* Pd4CuIn5 (P3m1, #156), ε_biax = -1% in the (0001) plane: PET-MAD-S 1.6 (machine-learned potential) volume 18.4 Å³/atom
* CdFeC2O6 (R-3), spins alternating (10-10) planes: HSE06 hybrid DFT net magnetic moment 0.00 μB/atom
* ZrNiSi2 (Cmcm, #63): DFT (PBEsol) lowest optical phonon at the zone centre (negative if imaginary) 117.6 cm⁻¹
* Hf4CrCN4 (I4mm, #107): HSE06 hybrid DFT theoretical band gap 0.00 eV
* Sb4O2S2TeSe (P-1), P-1 order with 100% unlike pairs: MACE-MPA-0+D3(BJ) (machine-learned potential) volume 23.2 Å³/atom
* NiVO4 (C2/m), +3% uniaxial strain along [010]: MACE-MPA-0 (machine-learned potential) energy relative to the unstrained cell 6.083 meV/atom, uniaxial stress, positive in tension 5.365 GPa
* GaSnBi (I4mm, #107), ε_biax = -1% in the (100) plane: DFT (PBEsol) density of states within about 0.2 eV of the Fermi level 0.504 states/eV per atom, mean Fermi velocity 11.19 10⁵ m/s, energy relative to the unstrained cell 0.754 meV/atom, mean in-plane stress, positive in tension -0.442 GPa
* Ba2AgB2Se6 (C2/m, #12): r2SCAN meta-GGA mean distance from the Se site to its first shell of neighbours 1.950 Å
* K2TiBr4I2 (C2/m, #12): PET-OMat-S (machine-learned potential) volume 37.6 Å³/atom
* Zr2Ti2Ru3N7 (R3m, #160): HSE06 hybrid DFT volume 10.1 Å³/atom
* hexagonal Pd2Si, ε_biax = -1% in the (10-10) plane: r2SCAN meta-GGA lattice constant c 3.466 Å, density 9.512 g/cm³, mean distance to the nearest neighbour 2.455 Å, shortest distance from Si to its first shell of neighbours 2.397 Å, longest distance from Si to its first shell of neighbours 2.669 Å, strain normal to the (10-10) plane 1.398 %; vs expt.: unstrained Pd2Si (C22 type, P-62m): a = 6.49, c = 3.45 Å; unstrained Pd2Si (Fe2P type, P-62m): density = 9.589 g/cm³ (X-ray density)
* Cs2KRbMg2Cd2Sb4 (Fmm2), +2.4% uniaxial strain along [100]: M11 theoretical band gap 4.79 eV
* In3Au2P5 (P4/mmm, #123): MS1 formation energy 0.23 eV/atom
* ilmenite-type CaSnO3: CHGNet 0.3.0 (machine-learned potential) volume 13.9 Å³/atom; vs expt.: volume = 13.29 Å³/atom (diffraction)
* PtInSi (P4/nmm, #129), under uniaxial strain of +1.5% in the [110] direction, other dimensions fixed: MACE-MPA-0 (machine-learned potential) energy relative to the unstrained cell 1.897 meV/atom, uniaxial stress, positive in tension 2.103 GPa
* NaYCo4O8 (F-43m): r2SCAN meta-GGA formation energy -1.80 eV/atom
* C26H12F6P2S4 (P-1, #2): rVV10 formation energy -0.27 eV/atom
* Ra2Sr2SiGe (P-4m2, #115): HSE12s theoretical band gap 0.32 eV
* MgCd2Te3 (C2, #5): DFT (PBEsol) lattice constant a 7.799 Å, lattice constant b 4.477 Å, lattice constant c 10.32 Å, density 5.822 g/cm³, mean distance to the nearest neighbour 2.824 Å
* K2BrI (P4/mmm): DFT (PBEsol) static dielectric constant 6.3
* W2B3 (Cmcm, #63): r2SCAN meta-GGA density of states within about 0.2 eV of the Fermi level 0.363 states/eV per atom, shear modulus (Hill average) 166.1 GPa, Young's modulus (Hill average) 429.4 GPa, Poisson's ratio (Hill average) 0.293, longitudinal speed of sound in a polycrystal 6.328 km/s, transverse speed of sound in a polycrystal 3.424 km/s
* Zr2RuGe2 (P4/mbm, #127): r2SCAN meta-GGA volume 17.5 Å³/atom
* Pb4CaTe5 (R-3m): SevenNet-l3i5 (machine-learned potential) volume 35.2 Å³/atom
* Al8Sn (I4/mmm, #139): PET-MAD-S 1.6 (machine-learned potential) (remark: without LO-TO splitting) highest zone-center phonon frequency 294 cm-1